Calculations on tetragonal CoFe2 (I4/mmm, No. 139) with PBEsol (remark: not the ground state) yield a cell volume per atom of 10.5 Å³ per atom.

With PBE+D3(BJ), we obtain for trigonal Mo2Se3Te (P3m1, No. 156) a cell volume per atom of 20.8 Å³ per atom.

Calculations on orthorhombic Cd4PTe2Br (Pmm2, No. 25) (uniaxial strain ∥ [100]: +1.6%) with PW91 yield a cell volume per atom of 33.9 Å³ per atom.

Calculations on orthorhombic SnPbO2S (Amm2, No. 38) with PBE yield a cell volume per atom of 17.6 Å³ per atom.

With rev-vdW-DF2, we obtain for trigonal W2SeTe3 (P3m1, No. 156) a cell volume per atom of 24.2 Å³ per atom.

With PET-OMat-S (machine-learned potential), we obtain for orthorhombic YGdGe2 (Amm2, No. 38) (+1% (100) biaxial strain) a cell volume per atom of 23.8 Å³ per atom.

Calculations on B1 potassium bromide with BLYP yield a cell volume per atom of 39.6 Å³ per atom. In the lab, KBr (Fm-3m) shows a volume of 35.69 Å³/atom (diffraction).

With PBE+D3(BJ), we obtain for tetragonal AgO4I (I-42m, No. 121) (-0.5% (001) biaxial strain) a cell volume per atom of 16.1 Å³ per atom. Experimentally, unstrained AgO4I (I41/a) has a volume of 14.51 Å³/atom (diffraction).

Calculations on monoclinic ZrHf3Se8 (P2/m, No. 10) with PET-MAD-S 1.6+D3(BJ) (machine-learned potential) yield a cell volume per atom of 25.2 Å³ per atom.

Calculations on trigonal Si3CSn2 (P3m1, No. 156) with r2SCAN yield a cell volume per atom of 20.9 Å³ per atom.

With PBEsol, we obtain for monoclinic NbV2CN2 (Pm, No. 6) a cell volume per atom of 10.1 Å³ per atom.

Calculations on monoclinic cuprous chromite (C2/m, No. 12) with CHGNet 0.3.0 (machine-learned potential) (remark: doubtful) yield a cell volume per atom of 11.5 Å³ per atom. In the lab, CuCrO2 (R-3m) shows a volume of 10.91 Å³/atom (diffraction).

Calculations on orthorhombic AuPdCoFe3 (Amm2, No. 38) with PBEsol yield a cell volume per atom of 12.8 Å³ per atom.

Calculations on monoclinic titanium orthosilicate (P2, No. 3) (uniaxial strain ∥ [001]: +1.5%) with rigid-ion Morse (force field) yield a cell volume per atom of 15.7 Å³ per atom.

With PET-MAD-S 1.6 (machine-learned potential), we obtain for trigonal Ge7C (P3m1, No. 156) a cell volume per atom of 20.1 Å³ per atom.

Calculations on hexagonal Ta2AsP (P-6m2, No. 187) (ordering with P-6m2 symmetry, 62% of pairs unlike) with PET-OMAD-S (machine-learned potential) yield a cell volume per atom of 16.3 Å³ per atom.

Calculations on gallium(III) nitride (under 6 GPa pressure) with GFN1-xTB (tight binding) yield a cell volume per atom of 12.3 Å³ per atom. When GaN (P63mc) at ambient pressure is measured, the volume is 11.52 Å³/atom (diffraction).

Calculations on monoclinic AgPd (Pm, No. 6) with EAM (force field) yield a cell volume per atom of 15.7 Å³ per atom.

Calculations on rhombohedral Ni3PtCo3 (R3m, No. 160) (uniaxial strain ∥ [0001]: +2%) with EAM (force field) yield a cell volume per atom of 11.7 Å³ per atom.

Calculations on rhombohedral Bi2Ni2TiMg (R3m, No. 160) (-1% (0001) biaxial strain) with PET-MAD-S 1.6 (machine-learned potential) yield a cell volume per atom of 18.8 Å³ per atom.

With PBE, we obtain for trigonal Ga2NSb (P3m1, No. 156) a cell volume per atom of 19.9 Å³ per atom.

With PBEsol, we obtain for monoclinic Al3Ga2NP4 (Cm, No. 8) (-1% (100) biaxial strain) a cell volume per atom of 17.7 Å³ per atom.

With r2SCAN, we obtain for quicklime a cell volume per atom of 13.9 Å³ per atom. As measured, CaO (Fm-3m) has a volume of 13.95 Å³/atom (298 K, diffraction).

With PBEsol, we obtain for FeCo2Ni (C2/m) a cell volume per atom of 10.7 Å³ per atom.

Calculations on hexagonal Al3Ta2C4 (P63/mmc, No. 194) (+1% (11-20) biaxial strain) with PBEsol yield a cell volume per atom of 11.2 Å³ per atom.

Calculations on orthorhombic In4AgNi6Pd (Pmm2, No. 25) (+2.25% (001) biaxial strain) with PBE yield a cell volume per atom of 17.4 Å³ per atom.

Calculations on trigonal Ru2Co (P-3m1, No. 164) with MACE-MPA-0 (machine-learned potential) yield a cell volume per atom of 13.1 Å³ per atom.

Calculations on hexagonal AlB3As4 (P-6m2, No. 187) with GFN1-xTB (tight binding) (remark: doubtful: it relaxed to a cell whose proportions differ from the given one's by over 8%) yield a cell volume per atom of 18.4 Å³ per atom.

Calculations on ferroelectric CDP (-0.8% (001) biaxial strain) with r2SCAN yield a cell volume per atom of 14.5 Å³ per atom. Measurements on unstrained CsH2PO4 (P21) find a volume of 14.64 Å³/atom (diffraction).

Calculations on Pb3ZrTi2O9 (Cmmm) (at 8 GPa) with r2SCAN+rVV10 yield a cell volume per atom of 12.3 Å³ per atom.

With PET-OMat-S (machine-learned potential), we obtain for Ga5InAsSb5 (Pmm2) a cell volume per atom of 30.0 Å³ per atom.

Calculations on rutile MgF2 (P42/mnm) with PBEsol yield a cell volume per atom of 11.0 Å³ per atom. In the lab, it shows a volume of 10.87 Å³/atom (diffraction).